DFT results

## vacancy-ordered double perovskite Cs2TeBr6 (Fm-3m)
r2SCANh results
lattice constant a: 11.057 Å
measured: a = 10.869 Å (powder, synchrotron X-ray diffraction)

## C15 ZrMo2 (Fd-3m)
vdW-DF3-opt2 results
lattice constant a: 7.563 Å
measured: a = 7.589 Å (C15 Laves, polycrystal, X-ray diffraction)

## antifluorite Li2Se (Fm-3m, no. 225)
revPBE+D3 results
lattice constant a: 5.781 Å
measured: a = 6.01 Å (cF12)

## calcite CaCO3 (R-3c)
r2SCAN meta-GGA results
lattice constant a: 5.003 Å
lattice constant c: 16.970 Å
measured: a = 4.99, c = 17.002 Å (trigonal)

## MgCu2-type HfMo2
revPBE results
lattice constant a: 7.605 Å
measured: a = 7.55 Å (diffraction)

## Ca4LaO(BO3)3 (Cm)
DFT-LDA results
lattice constant a: 8.021 Å
lattice constant b: 15.767 Å
lattice constant c: 3.565 Å
cell angle β: 101.31 degrees
measured: a = 8.166, b = 16.076, c = 3.631 Å (295 K, powder XRD, on the paper's own axes)

## Ce-Ni-Al compound CeNi2Al3 (P6/mmm, no. 191)
PBE+D3 results
lattice constant a: 5.223 Å
lattice constant c: 4.002 Å
measured: a = 5.329, c = 4.052 Å (polycrystal, powder X-ray diffraction)

## K2FeGe3Se8 (P2_1, no. 4)
PBE+D3 results
remark: D3 may have made this false
lattice constant a: 7.380 Å
lattice constant b: 12.042 Å
lattice constant c: 17.482 Å
cell angle β: 96.10 degrees

## xenotime YbPO4
r2SCAN+D3 results
lattice constant a: 6.802 Å
lattice constant c: 5.957 Å
measured: a = 6.816, c = 5.966 Å (tetragonal)

## zinc bromide ZnBr2 (I4_1/acd, no. 142)
revPBE+D3 results
lattice constant a: 11.099 Å
lattice constant c: 21.960 Å
measured: a = 11.434, c = 21.8 Å

## Cr2AlC MAX phase (P6_3/mmc, no. 194)
SCAN results
lattice constant a: 2.846 Å
lattice constant c: 12.735 Å
measured: a = 2.86, c = 12.8 Å

## corundum-type Mg4Ta2O9 (P-3c1)
revTPSS results
lattice constant a: 5.178 Å
lattice constant c: 14.047 Å
measured: a = 5.17, c = 14.143 Å (Nb2Mn4O9 type)

## chernovite-(Y) (YAsO4)
r2SCANh results
lattice constant a: 7.052 Å
lattice constant c: 6.281 Å
measured: a = 7.039, c = 6.272 Å (chernovite, single crystal)

## cubic CaTiO3 (Pm-3m)
vdW-DF3-opt2 results
lattice constant a: 3.853 Å
measured: a = 3.81 Å (perovskite (E2_1), indexed as cubic perovskite type)

## chalcopyrite AgAlS2 (I-42d, no. 122)
r2SCAN meta-GGA results
lattice constant a: 5.726 Å
measured: a = 5.707, c = 10.28 Å (chalcopyrite, 298 K)

## ZnTa2O6 (P42/mnm)
r2SCAN+D3 results
lattice constant a: 4.726 Å
lattice constant c: 9.174 Å

## monoclinic InTaO4
optB88-vdW results
lattice constant a: 4.865 Å
lattice constant b: 5.850 Å
lattice constant c: 5.206 Å
cell angle β: 91.28 degrees
measured: a = 4.829, b = 5.779, c = 5.159 Å (powder XRD, on the paper's own axes)

## Bi2Mo3O12 (P21/c)
MS2 results
lattice constant a: 7.702 Å
lattice constant b: 11.418 Å
lattice constant c: 11.881 Å
cell angle β: 114.35 degrees

## tetragonal perovskite BaTiO3
MS2 results
lattice constant a: 3.971 Å
lattice constant c: 4.070 Å
measured: a = 4.01 Å

## B2 ErAu
r2SCAN+rVV10 results
lattice constant a: 3.517 Å
measured: a = 3.527 Å (diffraction)

## cesium tin iodide CsSnI3 (Pnma, no. 62)
r2SCAN meta-GGA results
remark: it relaxed far from the starting structure
lattice constant a: 8.877 Å
lattice constant b: 12.437 Å
lattice constant c: 8.574 Å
measured: a = 10.35, b = 4.763, c = 17.684 Å (300 K, X-ray diffraction, on the paper's own axes)

## 2H-WSe2 (P63/mmc)
optB86b-vdW results
lattice constant a: 3.300 Å
lattice constant c: 13.121 Å
measured: a = 3.28 Å

## Cs2SO4 (Pnma, no. 62)
HSE06+D3 results
lattice constant a: 8.155 Å
lattice constant b: 6.201 Å
lattice constant c: 10.862 Å
measured: a = 8.218, b = 6.244, c = 10.916 Å (diffraction, on the paper's own axes)

## rock-salt SnTe (Fm-3m)
r2SCAN+rVV10 results
lattice constant a: 6.330 Å
measured: a = 6.298 Å (cubic)

## TiMn2 (P63/mmc)
revPBE+D3 results
lattice constant a: 4.672 Å
lattice constant c: 7.715 Å
measured: a = 4.826, c = 7.924 Å (MgZn2 type (C14))

## OsSe2 (Pa-3)
DFT (PBE) results
lattice constant a: 6.009 Å
measured: a = 5.933 Å (pyrite)

## chalcopyrite CuGaS2
vdW-DF-cx results
lattice constant a: 5.310 Å
lattice constant c: 10.521 Å
measured: a = 5.351, c = 10.478 Å (chalcopyrite, single crystal, 293 K, single-crystal X-ray diffraction)

## cubic AlN (F-43m, no. 216)
RPBE results
lattice constant a: 4.430 Å
measured: a = 4.38 Å (zincblende)

## BaNd2CuO5 (P4/mbm)
r2SCAN+U results
lattice constant a: 6.718 Å
lattice constant c: 5.834 Å
measured: a = 6.695, c = 5.819 Å (diffraction)

## HgIn2S4 thiospinel
DFT-LDA results
lattice constant a: 10.771 Å
measured: a = 10.812 Å (spinel)

## brannerite-type MgV2O6
PBE0 results
remark: it relaxed far from the starting structure
lattice constant a: 9.932 Å
lattice constant b: 3.497 Å
lattice constant c: 6.933 Å
cell angle β: 98.64 degrees
measured: a = 9.28, b = 3.501, c = 6.731 Å (powder, X-ray diffraction, on the paper's own axes)

## B2 ScIr
vdW-DF-cx results
lattice constant a: 3.193 Å
measured: a = 3.206 Å